DFT results

r2SCAN run on trigonal ZrNb2N3 (space group P-3m1, no. 164), at 8 gigapascals finished: density of states within about 0.2 eV of the Fermi level = 0.384 states/eV per atom
PBEsol run on niccolite (NiAs), under biaxial strain of -2.4% in the (0001) plane, other dimensions fixed finished: density of states within about 0.2 eV of the Fermi level = 0.530 states/eV per atom
LDA run on monoclinic MoPt5 (space group Cm, no. 8) finished: density of states within about 0.2 eV of the Fermi level = 0.977 states/eV per atom
LDA run on trigonal SnPt2Se6 (space group P-3m1, no. 164), (0001) plane strained biaxially by +3% finished: density of states within about 0.2 eV of the Fermi level = 0.181 states/eV per atom
revPBE run on rhombohedral LiVO2 (space group R-3m, no. 166), uniaxially strained by -3% along [0001], zero transverse strain finished: density of states within about 0.2 eV of the Fermi level = 0.514 states/eV per atom, mean Fermi velocity = 2.877 10⁵ m/s
LDA run on tetragonal TaNiAl2 (space group I4/mmm, no. 139) finished: density of states within about 0.2 eV of the Fermi level = 0.830 states/eV per atom, mean Fermi velocity = 2.658 10⁵ m/s
PBEsol run on orthorhombic PdAuBi8 (space group C222, no. 21) finished: density of states within about 0.2 eV of the Fermi level = 0.581 states/eV per atom
PBE+D3(BJ) run on trigonal TaSn2Se6 (space group P-3m1, no. 164), (0001) plane strained biaxially by +1% finished: density of states within about 0.2 eV of the Fermi level = 0.279 states/eV per atom, energy relative to the unstrained cell = 2.018 meV/atom, mean in-plane stress, positive in tension = 1.303 GPa
LDA run on rhombohedral InSb3Te6 (space group R3m, no. 160) (remark: doubtful) finished: density of states within about 0.2 eV of the Fermi level = 0.084 states/eV per atom
PBEsol run on AlB2-type CrB2 (space group P6/mmm, no. 191) finished: density of states within about 0.2 eV of the Fermi level = 0.854 states/eV per atom, mean Fermi velocity = 2.710 10⁵ m/s, spin polarisation near the Fermi level = 56.22 %, largest spin moment on one atom = 0.559 μB, Drude plasma energy (mean over directions) = 5.696 eV, Drude plasma energy (in the basal plane) = 5.242 eV; vs lab value: ordered moment 0.5 μB (hexagonal C32 (AlB2-type), single crystal, for Cr, neutron scattering)
PBE run on tetragonal NbTiCSi (space group P4/mmm, no. 123) finished: density of states within about 0.2 eV of the Fermi level = 0.450 states/eV per atom, mean Fermi velocity = 4.839 10⁵ m/s
r2SCAN run on cubic NbN (space group Fm-3m, no. 225) finished: density of states within about 0.2 eV of the Fermi level = 0.439 states/eV per atom, mean Fermi velocity = 8.754 10⁵ m/s
PW91 run on CsCl-type GdAg finished: density of states within about 0.2 eV of the Fermi level = 1.234 states/eV per atom, mean Fermi velocity = 3.201 10⁵ m/s, spin polarisation near the Fermi level = -29.02 %, largest spin moment on one atom = 6.894 μB
WC run on monoclinic Co2PtNiSi4 (space group Pm, no. 6) finished: density of states within about 0.2 eV of the Fermi level = 0.275 states/eV per atom
PBEsol run on BeCo3O4 (space group P3m1), on the lattice of BeMg3O4 (remark: doubtful) finished: density of states within about 0.2 eV of the Fermi level = 0.884 states/eV per atom, spin polarisation near the Fermi level = -71.70 %
r2SCAN+D4 run on tetragonal LaC2, at 8 gigapascals finished: density of states within about 0.2 eV of the Fermi level = 0.300 states/eV per atom, mean Fermi velocity = 8.007 10⁵ m/s
AM05 run on cubic ReO3, at 15 gigapascals (remark: doubtful) finished: density of states within about 0.2 eV of the Fermi level = 0.203 states/eV per atom
r2SCAN run on L12 ScIn3, (111) plane strained biaxially by -0.5% (remark: doubtful) finished: density of states within about 0.2 eV of the Fermi level = 0.483 states/eV per atom, mean Fermi velocity = 6.055 10⁵ m/s
PBE run on InAuBr2 (space group P3m1) (remark: doubtful) finished: density of states within about 0.2 eV of the Fermi level = 0.080 states/eV per atom
PBEsol run on cubic LaPd3B (space group Pm-3m, no. 221) finished: density of states within about 0.2 eV of the Fermi level = 0.882 states/eV per atom
r2SCAN run on Mo4RuCo (space group R-3m) finished: density of states within about 0.2 eV of the Fermi level = 1.304 states/eV per atom
LDA run on monoclinic SnTiMoS6 (space group Cm, no. 8) finished: density of states within about 0.2 eV of the Fermi level = 0.470 states/eV per atom
PBEsol run on L21 CrCo2Al, (001) plane strained biaxially by +0.8% finished: density of states within about 0.2 eV of the Fermi level = 0.973 states/eV per atom, mean Fermi velocity = 1.250 10⁵ m/s, spin polarisation near the Fermi level = 99.44 %, largest spin moment on one atom = 1.504 μB, energy relative to the unstrained cell = 1.069 meV/atom, mean in-plane stress, positive in tension = 1.892 GPa
MS2 run on simple cubic Sb finished: density of states within about 0.2 eV of the Fermi level = 0.471 states/eV per atom, mean Fermi velocity = 16.03 10⁵ m/s